When C20H24N4O10 [P-1, triclinic] is calculated with HSE06+D3 (remark: doubtful: two programs disagree under rVV10), the cell length b is 12.60 angstrom. As measured, C20H24N4O10 (P-1) has a = 7.981, b = 12.549, c = 12.711 Å (single crystal, 90 K, single-crystal X-ray diffraction, on the paper's own axes).
We ran MACE-MPA-0 (machine-learned potential) on CsCl-type CuZr (+1.5% strain applied along the [111] axis) and found that its E_strain is 1.575 meV/atom and its tension-positive uniaxial stress is 1.916 GPa.
When LaTeO [Cmce, orthorhombic] ((001) in-plane biaxial strain of +0.5%) is calculated with DFT-r2SCAN, the V/N is 23.9 A^3/atom.
When La2WO6 [C2/m, monoclinic] is calculated with PET-OMat-S (machine-learned potential), the bulk elastic modulus is 109 GPa.
When Nb2MoWS6Se2 [P1, triclinic] is calculated with DFT (LDA), the computed electronic band gap is 0.00 eV.
We ran DFT-PBEsol on NbRu2Ag [P4/mmm, tetragonal] and found that its density of electronic states g(E) within roughly 0.2 eV on either side of the Fermi level is 0.921 states/eV per atom and its mean carrier speed at the Fermi energy is 3.598 10⁵ m/s.
We ran AM05 on Hf2Zr2RuRh3 [Pm, monoclinic] (Amm2-ordered, unlike-pair fraction 20%) and found that its density of electronic states g(E) within roughly 0.4 eV on either side of the Fermi level is 0.492 states/eV per atom.
When W3VS6Se2 [P3m1, trigonal] is calculated with DFT-r2SCAN, the magnetization M is 0.08 Bohr magnetons per atom.
When InCdSb [R3m, rhombohedral] is calculated with PET-OMAD-S (machine-learned potential), the formation energy per atom is 0.04 eV per atom.
When NaAcFeH6 [P3m1] is calculated with PET-OMat-S (machine-learned potential), the formation energy per atom is -0.37 eV per atom.
We ran DFT-HSE06 on RbCuC2 [P4/mmm] and found that its second-order elastic constant C33 is 272.1 GPa, its second-order elastic constant C44 is 1.68 GPa and its Poisson's ratio (Voigt–Reuss–Hill average) is 0.299.
We ran r2SCAN+D3(BJ) on C2N4O4S3 [C2/c] (-3% biaxial strain in the (001) plane) and found that its m_e* is 2.60 m0.
When NaInCr2O8 [C2/m] is calculated with DFT-HSE06, the computed electronic band gap is 3.83 eV.
When RbLiSiF6 [P312, trigonal] is calculated with G0W0+BSE, the E_B of the lowest-lying direct exciton is 2.042 eV and the BSE refractive index at 589 nm is 1.362.
We ran EAM (force field) on Fe4CuAl5 [P4/mmm, tetragonal] and found that its second-order elastic constant C44 is 58.77 GPa, its Poisson's ratio (Voigt–Reuss–Hill average) is 0.339, its longitudinal sound speed in the polycrystalline material is 4.540 km s⁻¹, its speed of sound (shear waves, polycrystal) is 2.243 km s⁻¹ and its elastic-constant Debye temperature T_D is 314.3 K.
We ran AM05 on Hf3Ni4 [I4/mmm, tetragonal] (remark: doubtful: it includes the strain energy of another functional's geometry) and found that its formation energy per atom is -0.35 eV per atom.
We ran LDA (VWN) on In3BSb4 [R-3m, rhombohedral] (at 6 gigapascals) and found that its density of electronic states g(E) within roughly 0.2 eV on either side of the Fermi level is 0.491 states/eV per atom.
We ran DFT-PBEsol on In4Al2Sb3As3 [P-4m2, tetragonal] (at the lattice parameters of In4Ga2Sb3As3) and found that its modulus of rigidity (Hill average) is 25.25 GPa, its VRH-averaged elastic modulus E is 65.37 GPa, its second-order elastic constant C11 is 91.21 GPa, its second-order elastic constant C12 is 26.82 GPa, its second-order elastic constant C13 is 41.25 GPa and its second-order elastic constant C33 is 75.47 GPa.
When Pt6InAl [P4/mmm] is calculated with DFT-PBEsol, the V/N is 15.2 A^3/atom.
When MgCd5S2Te4 [P3m1, trigonal] is calculated with DFT-PBEsol, the frequency of the lowest Γ-point optical mode (negative values denote imaginary frequencies) is 22.37 cm-1.
When CdZnSe2 [Amm2] is calculated with r2SCAN+D3(BJ), the density of electronic states g(E) within roughly 0.2 eV on either side of the Fermi level is 0.086 states/eV per atom.
When Si5Ge2Sn3 [Imm2, orthorhombic] is calculated with DFT-PBEsol, the V/N is 24.5 A^3/atom.
We ran DFT-r2SCAN on CrMoO6 [P4/mmm] (at 7.5 GPa) and found that its V/N is 12.3 A^3/atom.
When KSrSb [P4/nmm, tetragonal] is calculated with DFT-r2SCAN, the formation energy per atom is -0.94 eV per atom.
When Ba2Mg2Sb3 [C2/m, monoclinic] is calculated with DFT-PBEsol, the formation energy per atom is -0.85 eV per atom.
We ran mTASK on Mg3WN4 [C2/m] (+1% biaxial strain in the (001) plane, other dimensions held) and found that its m_e* is 1.38 m0.
When Y2SiSe [R-3m, rhombohedral] is calculated with MACE-MPA-0 (machine-learned potential), the formation energy per atom is -1.33 eV per atom.
We ran DFT-r2SCAN on CdAl2Te4 [P-42m, tetragonal] (remark: doubtful) and found that its hole effective mass m_h* harmonically averaged over directions is 0.636 m0.
We ran DFT-PBEsol on CrCo4Ga3 [P4/mmm, tetragonal] and found that its formation energy per atom is -0.22 eV per atom.
We ran TM on W2VSnSe8 [P3m1, trigonal] and found that its density of electronic states g(E) within roughly 0.4 eV on either side of the Fermi level is 0.476 states/eV per atom, its electron spin polarization in an energy window around E_F is 30.31 % and its largest local spin magnetic moment μ_spin is 1.291 μB.
We ran EAM (force field) on Pt7Pd2 [P-31m, trigonal] and found that its modulus of rigidity (Hill average) is 64.05 GPa, its VRH-averaged elastic modulus E is 178.6 GPa, its second-order elastic constant C11 is 380.5 GPa, its second-order elastic constant C12 is 241.2 GPa, its second-order elastic constant C13 is 227.2 GPa and its second-order elastic constant C33 is 379.2 GPa.
When stannite Cu2HgSnTe4 (+2.4% strain applied along the [001] axis) is calculated with SOGGA, the E_strain is 1.732 meV/atom and the tension-positive uniaxial stress is 0.846 GPa.